Simulation summary

According to PET-OMAD-S (machine-learned potential), ordered Ga0.25Al0.75As0.25Sb0.75 (No. 156) (uniaxial strain ε = +1.2% along [0001]) has a volume of 27.7 Å³/atom.

According to HSE06+D3, VNbO5 (No. 129) has a volume of 13.6 Å³/atom.

At the DFT (r2SCAN) level, NaCaTeI (No. 160) shows a volume of 34.0 Å³/atom.

According to DFT-LDA, ordered Sn0.25Ge0.75Se0.25Te0.75 (No. 160) has a volume of 25.8 Å³/atom.

At the DFT (PBEsol) level, Fe8Al (No. 139) shows a volume of 11.0 Å³/atom.

At the DFT (PBEsol) level, LaAuZn2Si (No. 44) shows a volume of 18.8 Å³/atom.

According to Stillinger-Weber (force field), ordered ZnS0.5Te0.5 (No. 156) (biaxially strained by +2.4% in the (11-20) plane) has a volume of 24.9 Å³/atom.

In experiments on ReO3 (Pm-3m), the volume is 13.02 Å³/atom (diffraction). At the DFT (PBEsol) level, ReO3 (P4/mmm) shows a volume of 13.1 Å³/atom.

According to DFT (PBEsol), Hg3ZnSe2STe (Cm) has a volume of 27.5 Å³/atom.

According to DFT (r2SCAN), BeHgZnS3 (No. 44) has a volume of 19.6 Å³/atom.

At the r2SCAN+D4 level, ordered Ga0.75Al0.25Sb (No. 115) shows a volume of 28.7 Å³/atom.

As measured, Ag3Sb (Pmmn) has a volume of 19.03 Å³/atom (diffraction). At the DFT (r2SCAN) level, Ag3Sb (No. 59) shows a volume of 19.5 Å³/atom.

At the OFR2 level, ordered Cd0.5Zn0.25Hg0.25Te (No. 6) shows a volume of 32.6 Å³/atom.

According to DFT (PBEsol), NaHgBiF6 (P3) has a volume of 13.0 Å³/atom.

At the DFT (PBEsol) level, ZnMoN2 (P63/mmc) shows a volume of 9.6 Å³/atom.

According to optPBE-vdW, ZrMnAu4 (No. 12) has a volume of 18.4 Å³/atom.

At the HISS level, LiSrCuCl3F3 (No. 1) (remark: not the ground state; doubtful: this method may have relaxed the cell to another structure than the given one) shows a volume of 18.2 Å³/atom.

According to DFT (r2SCAN), Sc3Ni2Zn (No. 123) has a volume of 16.5 Å³/atom.

According to PET-MAD-S 1.6 (machine-learned potential), Pb3SnS2Se2 (Cmmm) has a volume of 27.7 Å³/atom.

According to MACE-MPA-0 (machine-learned potential), Ba2Cu2HfSe5 (C2/m) has a volume of 25.8 Å³/atom.

At the hybrid DFT (HSE06) level, BaMgCu2P2 (No. 164) (biaxially strained by -0.5% in the (11-20) plane) shows a volume of 18.7 Å³/atom.

According to SevenNet-0 (machine-learned potential), Mg2Zn3S4Te (R3m) (-1.5% biaxial strain in the (0001) plane) has a volume of 22.7 Å³/atom.

According to Stillinger-Weber (force field), ordered HgSe0.75S0.25 (No. 38) (pressure: 3 GPa) has a volume of 27.8 Å³/atom.

Measurements on unstrained NiFe (P4/mmm) find a volume of 11.49 Å³/atom (diffraction). At the EAM (force field) level, L10 NiFe (P4/mmm) (-1.5% uniaxial strain along [100]) shows a volume of 10.3 Å³/atom.

At the BLYP+D3(BJ) level, CdSiN2 (I-42d) (at 6 GPa) shows a volume of 11.6 Å³/atom.

At the hybrid DFT (HSE06) level, gamma-Nb4N3 (I4/mmm) shows a volume of 11.7 Å³/atom.

At the vdW-DF-cx level, CuHg2GaSeS3 (No. 1) shows a volume of 23.1 Å³/atom.

According to r2SCAN+D3(BJ)-ATM, Zn2CdTe3 (No. 36) has a volume of 30.2 Å³/atom.

At the DFT (r2SCAN) level, Nb2Ni3RhAl6 (I4mm) (at 10 GPa) shows a volume of 12.9 Å³/atom.

According to MACE-MPA-0 (machine-learned potential), InGaNAs (No. 156) has a volume of 19.7 Å³/atom.

According to hybrid DFT (HSE06), CaZr2Ir2 (No. 139) has a volume of 22.3 Å³/atom.

According to MACE-MPA-0 (machine-learned potential), LaBiCu2O2Te2 (No. 99) has a volume of 20.3 Å³/atom.